First-principles data

Crystal & Space group & Case & Method & Remark & Highest phonon wavenumber at q = 0 (without LO–TO splitting) [1/cm] & experiment \\
\hline
Ta$_2$V$_3$Mn & R-3m & - & GGA-PBEsol & without LO-TO splitting & 422 & - \\
Ga5As2Sb3 & R-3m & - & MACE-MPA-0 (machine-learned potential) & without LO-TO splitting & 129 & - \\
CdZnSi$_2$As$_4$ & I-4 & under biaxial strain of -1% in the (100) plane & GGA-PBEsol & without LO-TO splitting & 394 & - \\
F$_{4}$InY & C2/c & on the lattice of ScInF4 & r²SCAN & without LO-TO splitting & 535 & - \\
SnSb$_4$Se$_7$ & P-3m1 & - & rVV10 & without LO-TO splitting & 190 & - \\
CdCo$_2$O$_3$ & P3m1 & - & r²SCAN & not the ground state; without LO-TO splitting & 543 & - \\
Na$_2$SrGeBr$_6$ & R3 & - & r²SCAN & without LO-TO splitting & 169 & - \\
LaMg2Cu2 & I4/mmm & - & LDA & without LO-TO splitting & 317 & - \\
SrCdSbH & P3m1 & - & GGA-PBEsol & without LO-TO splitting & 1159 & - \\
ScYSe3 & P21/m & - & HSE & without LO-TO splitting & 298 & - \\
Mg3HgSe4 & P-43m & - & LDA & without LO-TO splitting & 302 & - \\
KNa2Au3SbP & R3m & - & PET-OMat-S (machine-learned potential) & without LO-TO splitting & 318 & - \\
MgHf$_2$Ti & P4/mmm & - & PET-MAD-S 1.6 (machine-learned potential) & without LO-TO splitting & 224 & - \\
HgCd4SeTe4 & R3m & +1.5% biaxial strain in the (0001) plane & Stillinger-Weber (force field) & without LO-TO splitting & 229 & - \\
Ta$_5$Nb$_2$ & R-3m & - & GGA-PBEsol & without LO-TO splitting & 188 & - \\
Sr2CuSi & R3m & - & MACE-MPA-0 (machine-learned potential) & without LO-TO splitting & 187 & - \\
LaSi3 & Pmmn & - & HSE & without LO-TO splitting & 317 & - \\
ZnIn2S2Se2 & C2 & - & SevenNet-0 (machine-learned potential) & without LO-TO splitting & 268 & - \\
In$_4$NAs$_3$ & Amm2 & under biaxial strain of -2.25% in the (001) plane & HSE & without LO-TO splitting & 452 & - \\
MgIn$_3$ & I4/mmm & keeping the TiIn$_3$ lattice & AM05 & without LO-TO splitting & 239 & - \\
MnFeGa$_2$ & Fm-3m & - & GGA-PBEsol & without LO-TO splitting & 263 & - \\
InGa$_3$P$_3$Sb & Pm & under +6.75% shear between [010] and [100] & r²SCAN & without LO-TO splitting & 346 & - \\
NaH$_3$N$_3$C$_3$O$_3$Cl & R3m & - & r2SCAN+D4 & without LO-TO splitting & 3301 & - \\
Cu$_2$ZnAsS$_4$ & I-42m & - & PET-OMAD-S (machine-learned potential) & without LO-TO splitting & 312 & - \\
cubic Cu$_3$N & - & - & HISS & without LO-TO splitting & 682 & Cu3N (cubic anti-ReO3, Pm-3m): highest zone-centre phonon 629.1 cm⁻¹ (film, FTIR reflectivity and transmissivity) \\
layered perovskite Sr$_2$VO$_4$ & - & under biaxial strain of +1.6% in the (100) plane & MACE-MPA-0 (machine-learned potential) & without LO-TO splitting & 475 & unstrained Sr2VO4 (tetragonal K2NiF4-type, I4/mmm): highest zone-centre phonon 612 cm⁻¹ (ceramic, 13 K, infrared reflectivity) \\
Ba$_2$Ni$_2$In & R-3m & 1 GPa & PET-OMat-S (machine-learned potential) & without LO-TO splitting & 216 & - \\
ZrTaB$_4$ & Immm & - & GGA-PBEsol & without LO-TO splitting & 808 & - \\
fluorite-type CoSi$_2$ & - & - & optB88-vdW & without LO-TO splitting & 321 & - \\
Sr$_3$Bi$_2$Se$_6$ & R-3m & - & rVV10 & without LO-TO splitting & 191 & - \\
MnCo & Pmma & at 2 GPa & MEAM (force field) & without LO-TO splitting & 260 & - \\
V$_2$Zn$_5$Pt & C222 & - & HSE & without LO-TO splitting & 241 & - \\